Calculated properties

crystal & case & functional & mean atomic volume [Å^3/atom] & measured \\
\hline
B1 columbium carbide & +1.5% uniaxial strain parallel to [111] & MEAM (force field) & 11.9 & unstrained NbC (Fm-3m): volume = 11.16 Å³/atom (diffraction) \\